vdW-DF-cx gives CaMnIrO4 in P2/m, monoclinic a volume of 12.2 Å^3/atom.
PBEsol predicts that Mn2As2O7 in C2/m (remark: not the ground state) has a volume of 12.5 Å^3/atom. Experimentally, it has a volume of 12.57 Å³/atom (295 K, diffraction).
r2SCAN gives Mg12Zn2AlGa in P4/mmm, tetragonal a volume of 20.0 Å^3/atom.
BEEF-vdW gives Zr6AgZn in Pm-3, cubic a volume of 21.3 Å^3/atom.